Hg1 Se1 Te1 Zn1 (No. 160) by Stillinger-Weber (force field) -> volume 28.2 Å³ per atom
K4 S4 Sn1 (No. 215) by PET-MAD-S 1.6 (machine-learned potential) -> volume 30.4 Å³ per atom
P1 Rh2 (No. 225) by LDA -> volume 13.6 Å³ per atom [expt.: volume = 13.90 Å³/atom (diffraction)]
rutile TiO2, biaxial ε_∥ = +1.2%, (001) plane by LDA -> volume 10.3 Å³ per atom [expt.: unstrained TiO2 (P42/mnm): volume = 10.40 Å³/atom (diffraction)]
Hf2Ta3C5 (R-3m), +1% uniaxial strain along [1-100] by RPBE -> volume 11.9 Å³ per atom
ordered AlSe0.5S0.5 (No. 160) by r2SCAN+rVV10 -> volume 23.3 Å³ per atom
Hf1 S1 Se1 (No. 156) by PBE+D3(BJ) -> volume 22.9 Å³ per atom
La1 O6 Pb1 Sn2 (No. 155) by SevenNet-l3i5 (machine-learned potential) -> volume 14.6 Å³ per atom
As1 Hg1 K2 (No. 194) by PET-MAD-S 1.6 (machine-learned potential) -> volume 31.5 Å³ per atom
Cd1 Ni2 Ru1 (No. 225) by MS2 -> volume 13.3 Å³ per atom
ordered Sn0.2Si0.8C (No. 160), biaxial ε_∥ = -1.5%, (0001) plane by GFN1-xTB (tight binding) -> volume 11.4 Å³ per atom
MgF2 (Pa-3) by PET-MAD-S 1.6 (machine-learned potential) -> volume 9.9 Å³ per atom [expt.: MgF2 (P42/mnm): volume = 10.88 Å³/atom (diffraction)]
Si4Ge3C (P-43m), -3% biaxial strain in the (001) plane by PET-MAD-S 1.6 (machine-learned potential) -> volume 17.4 Å³ per atom
CoAu2Ag (C2/m), +1.6% uniaxial strain along [100] by PBEsol -> volume 15.5 Å³ per atom
Ba-I by SCAN -> volume 64.7 Å³ per atom [expt.: volume = 63.44 Å³/atom (300 K, diffraction)]
Al1 Cs1 O4 Si1 (No. 5) by PBEsol -> volume 16.3 Å³ per atom [expt.: Al1 Cs1 O4 Si1 (Pna21): volume = 16.22 Å³/atom (diffraction)]
ordered MoSe0.25S1.75 (No. 8), biaxial ε_∥ = +0.75%, (001) plane by MACE-MPA-0+D3(BJ) (machine-learned potential) -> volume 18.2 Å³ per atom
Co3 Cu1 Ni4 (No. 156), biaxial ε_∥ = -1%, (10-10) plane by MACE-MPA-0 (machine-learned potential) -> volume 10.9 Å³ per atom
ordered Cd0.5Hg0.5Te (No. 160) by LDA -> volume 33.8 Å³ per atom
Li2MgSb2O7 (I4/mmm), at 9 GPa by PBE -> volume 10.9 Å³ per atom
H2 K1 Na1 O2 (No. 6) by PBEsol -> volume 13.2 Å³ per atom
Ga2 Ge2 S5 (No. 164) by rev-vdW-DF2 -> volume 19.3 Å³ per atom
C3 Cr2 Nb1 (No. 189), P = 10 GPa by r2SCAN -> volume 9.1 Å³ per atom
In1 Sc1 Te3 (No. 9) by PBE -> volume 37.3 Å³ per atom